Calculated properties

Q: What does PBEsol give for NbNi2 (I4/mmm)?
A: The density of states N(E) averaged over approximately E_F ± 0.2 eV is 0.574 states/eV per atom, the average v_F is 3.478 10⁵ m/s, the G_H is 68.95 GPa, the modulus of elasticity (Hill average) is 187.4 GPa, the single-crystal elastic constant C11 is 265.7 GPa and the single-crystal elastic constant C12 is 229.6 GPa.

Task: estimate the PET-OMAD-S (machine-learned potential) result for tetragonal Ga2Ag2Y (I4/mmm) (lattice parameters set to YAg2Si2 values).
Answer: G_H 34.58 GPa, modulus of elasticity (Hill average) 94.64 GPa, single-crystal elastic constant C11 135.6 GPa, single-crystal elastic constant C12 104.7 GPa, single-crystal elastic constant C13 109.6 GPa and single-crystal elastic constant C33 172.1 GPa

Task: estimate the PBEsol result for monoclinic Si5Ge3Sn2 (Cm).
Answer: cell volume per atom 23.3 Å3/atom

As measured, unstrained Ca2Ta2O7 (Fd-3m) has a volume of 12.67 Å³/atom (diffraction).
Q: What does HSE06 give for Ca2Ta2O7 (Fd-3m) (+2% biaxial strain in the (001) plane)?
A: The cell volume per atom is 13.3 Å3/atom.

Task: estimate the PBEsol result for orthorhombic VIn3O4 (Imm2).
Answer: minimum optical phonon frequency ω_min at the Γ point (imaginary modes negative) 16.10 cm-1

Q: What does AM05 give for tetragonal Au2CuAg2 (I4mm)?
A: The cell volume per atom is 15.7 Å3/atom.

Task: estimate the PBEsol result for Y3MnAl3SiGe (P-6) (spins ferromagnetic).
Answer: cell volume per atom 18.9 Å3/atom

Q: What does PET-OMat-S (machine-learned potential) give for tetragonal Ag2V3 (I4/mmm) (lattice parameters set to Ti3Ag2 values)?
A: The single-crystal elastic constant C44 is 34.28 GPa, the Hill-averaged Poisson ratio is 0.330, the polycrystalline P-wave velocity is 3.718 km/s, the isotropic aggregate V_S is 1.871 km/s and the θ_D from elastic constants is 241.9 K.

Q: What does RPA@r²SCAN give for Ta2CrCo (P4/mmm)?
A: The heat of formation is -0.09 eV atom⁻¹.

Q: What does r²SCAN+SOC give for NaAu3ZrSe2S2 (Cmm2)?
A: The cell volume per atom is 25.2 Å3/atom.

Task: estimate the PBEsol result for SrPtBr6 (R-3) (remark: doubtful).
Answer: hole eff. mass (directional harmonic avg.) 1.759 m_0

Q: What does HSE12 give for orthorhombic VHf2TiO8 (C222) (under biaxial strain of -1% in the (100) plane)?
A: The largest atomic spin magnetic moment is 0.879 μB.

Q: What does r²SCAN give for Ti2TaW5 (P42/mmc)?
A: The heat of formation is 0.00 eV atom⁻¹.

Task: estimate the EAM (force field) result for Ta3Co4Al (P4/mmm).
Answer: single-crystal elastic constant C44 108.4 GPa, Hill-averaged Poisson ratio 0.396, polycrystalline P-wave velocity 4.186 km/s, isotropic aggregate V_S 1.735 km/s and θ_D from elastic constants 244.1 K

Task: estimate the PBEsol+DMFT result for cubic Rh3TaB (Pm-3m).
Answer: largest long-lived d-shell local moment in the paramagnetic state 0.075 μB, largest instantaneous d-shell moment m_inst 1.235 μB and ratio of the quasiparticle effective mass to the band mass 1.058

Task: estimate the PET-OMAD-S (machine-learned potential) result for Ca2TiSnPN3 (Pm) (-1.2% biaxial strain in the (001) plane).
Answer: cell volume per atom 14.4 Å3/atom

Task: estimate the r²SCAN result for tetragonal Ni9Mn2Sb (P4/mmm).
Answer: net magnetic moment μ 0.97 μ_B/atom

Q: What does PBEsol give for Rh3In4 (R-3m)?
A: The reflectance R at λ = 589 nm is 53.74 %, the refractive index at a wavelength of 589 nm is 2.083, the extinction coefficient κ (λ = 589 nm) is 2.917, the refractive index at a wavelength of 193 nm is 1.736 and the extinction coefficient κ (λ = 193 nm) is 2.210.

In experiments on unstrained MgGeO3 (phase not stated), the refractive index is 1.759 (at 589 nm, greatest principal value).
Task: estimate the optB86b-vdW result for post-perovskite MgGeO3 (Cmcm) (+2% biaxial strain in the (100) plane).
Answer: strong-absorption onset (α = 10 μm⁻¹) 4.404 eV, reflectance R at λ = 589 nm 12.01 %, refractive index at a wavelength of 589 nm 2.061, extinction coefficient κ (λ = 589 nm) 0.000, refractive index at a wavelength of 193 nm 2.312 and extinction coefficient κ (λ = 193 nm) 0.401

Task: estimate the LDA result for Na3TeF (Pm-3m) (+0.5% biaxial strain in the (001) plane).
Answer: cell volume per atom 19.3 Å3/atom

Q: What does GW (G0W0 from r²SCAN) give for Cd3ZnS4 (R-3m) (at 8 GPa)?
A: The strong-absorption onset (α = 10 μm⁻¹) is 3.726 eV, the reflectance R at λ = 589 nm is 23.59 %, the refractive index at a wavelength of 589 nm is 2.889, the extinction coefficient κ (λ = 589 nm) is 0.007, the refractive index at a wavelength of 193 nm is 1.898 and the extinction coefficient κ (λ = 193 nm) is 2.520.

Q: What does r²SCAN+D3(BJ) give for tetragonal AuCuRb2C4 (P4/mmm)?
A: The calculated band gap is 2.08 eV.

Experiment gives Au2Nb (P6/mmm) a = 4.63, c = 2.73 Å (diffraction).
Task: estimate the r²SCAN result for hexagonal Au2Nb (P6/mmm).
Answer: a-axis lattice constant 4.661 Å, lattice parameter c 2.748 Å, crystal density 15.64 g/cc, average nearest-neighbour interatomic distance 2.710 Å, min. Au–1NN distance 2.691 Å and maximum first-shell bond length around gold 3.022 Å

Q: What does PBEsol+DMFT give for cubic Mn3LaO4 (Pm-3n)?
A: The largest long-lived d-shell local moment in the paramagnetic state is 4.547 μB and the largest instantaneous d-shell moment m_inst is 4.597 μB.